Computed values

Task: estimate the DFT (PBE) result for Ti$_3$SnO$_8$ [C2/m] (-1.2% biaxial strain in the (001) plane).
Answer: theoretical smallest direct gap 1.821 eV

Task: estimate the DFT (PBE) result for hexagonal close-packed platinum.
Answer: density of states within about 0.2 eV of the Fermi level 2.015 states/eV per atom and mean Fermi velocity 3.524 10⁵ m/s

Task: estimate the HSE06@PBE result for chalcopyrite BeGeP$_2$ (-3% uniaxial strain along [001]).
Answer: theoretical band gap 1.3 eV

Task: estimate the DFT (PBEsol) result for defect chalcopyrite zinc selenogallate [I$\bar{4}$] (+2% biaxial strain in the (001) plane).
Answer: strain normal to the (001) plane -2.003 %

Q: What does DFT (PBE) give for Co$_6$GeSi$_5$ [Pmm2] (remark: doubtful: it includes the strain energy of another functional's geometry)?
A: The formation energy is -0.3 eV per atom.

Task: estimate the DFT (PBE) result for wurtzite Si$_{0.5}$Ge$_{0.5}$ (+2.4% biaxial strain in the (10-10) plane, other dimensions held).
Answer: lowest optical phonon at the zone centre (negative if imaginary) 76.38 cm⁻¹

Q: What does PET-MAD-S 1.6 (machine-learned potential) give for ordered CdS$_{0.5}$Se$_{0.5}$ [P4/mmm] (+2% biaxial strain in the (001) plane, other dimensions held)?
A: The energy relative to the unstrained cell is 8.397 meV/atom and the mean in-plane stress, positive in tension is 2.931 GPa.

Q: What does DFT (PBE) give for CoAg$_2$Cu [P$\bar{6}$m2] (-0.5% biaxial strain in the (0001) plane)?
A: The density of states within about 0.2 eV of the Fermi level is 0.689 states/eV per atom, the mean Fermi velocity is 4.574 10⁵ m/s, the spin polarisation near the Fermi level is -53.66 %, the largest spin moment on one atom is 1.811 μB, the energy relative to the unstrained cell is 0.760 meV/atom and the mean in-plane stress, positive in tension is -1.220 GPa.

Q: What does DFT (PBEsol) give for LaYO$_3$ (lanthanum yttriate) [R3c]?
A: The volume is 15 Å³ per atom.

Task: estimate the DFT (PBEsol) result for ordered Cd$_{0.5}$Zn$_{0.5}$SiO$_3$ [R3] (+3% uniaxial strain along [1-100]).
Answer: volume 10 Å³ per atom

Experimentally, Ca2SiO4 (P21/c) has a volume of 12.24 Å³/atom (diffraction).
Q: What does DFT (PBEsol) give for Ca2SiO4 [P-3m1]?
A: The volume is 13 Å³ per atom.

Q: What does DFT (PBEsol) give for a 2D form of ordered PbS$_{0.5}$Se$_{0.5}$ (remark: doubtful)?
A: The electron affinity is 3.1 eV.

Q: What does MACE-MPA-0 (machine-learned potential) give for ScGaO3 [P63/mmc]?
A: The volume is 11 Å³ per atom.

When unstrained FeAl (Pm-3m) is measured, the volume is 12.32 Å³/atom (diffraction).
Task: estimate the DFT (PBE) result for FeAl [Pm-3m] (-1% biaxial strain in the (001) plane).
Answer: volume 12 Å³ per atom

Q: What does DFT (PBEsol) give for ordered Ta$_{0.25}$Nb$_{0.75}$O$_2$ [Pmmm] (+1.5% biaxial strain in the (001) plane, other dimensions held)?
A: The density of states within about 0.4 eV of the Fermi level is 0.491 states/eV per atom, the energy relative to the unstrained cell is 9.469 meV/atom and the mean in-plane stress, positive in tension is 8.845 GPa.

Q: What does DFT (PBE) give for TiVGeSi$_3$ [C2] (-1.6% uniaxial strain along [001])?
A: The theoretical band gap is 0.0 eV.

Q: What does DFT (PBEsol) give for ordered TiNiGe$_{0.25}$Si$_{0.75}$ [Pm] (at 4 GPa)?
A: The density of states within about 0.4 eV of the Fermi level is 0.517 states/eV per atom.

Q: What does PET-OMAD-S (machine-learned potential) give for Pb$_2$ScTaS$_6$ [Pmma]?
A: The formation energy is -1.0 eV per atom.

Q: What does r2SCAN meta-GGA give for ordered In$_{0.75}$Al$_{0.25}$N [Pm] (+1.5% biaxial strain in the (100) plane)?
A: The volume is 14 Å³ per atom.

Task: estimate the DFT (PBEsol) result for KNa$_2$AgO$_2$ [I4mm].
Answer: theoretical smallest direct gap 2.257 eV

Task: estimate the RPBE result for Pb$_2$SbF [P4/mmm] (on the lattice of Ba2SbF).
Answer: density of states within about 0.2 eV of the Fermi level 0.256 states/eV per atom, mean Fermi velocity 3.706 10⁵ m/s, shear modulus (Hill average) 8.02 GPa, Young's modulus (Hill average) 20.26 GPa, elastic constant C11 24.52 GPa and elastic constant C12 20.17 GPa

Task: estimate the DFT (PBEsol) result for ZnNi$_2$O$_4$ [Fd$\bar{3}$m].
Answer: formation energy -1.1 eV per atom

Q: What does DFT (PBEsol) give for ordered Si$_{1.5}$Ge$_{1.5}$N$_4$ [R3] (+4.5% uniaxial strain along [0001]) (remark: doubtful)?
A: The hole mass (harmonic mean over directions) is 1.315 m_e.

Task: estimate the PET-MAD-S 1.6 (machine-learned potential) result for In$_2$BPSb$_2$ [C2/m].
Answer: volume 24 Å³ per atom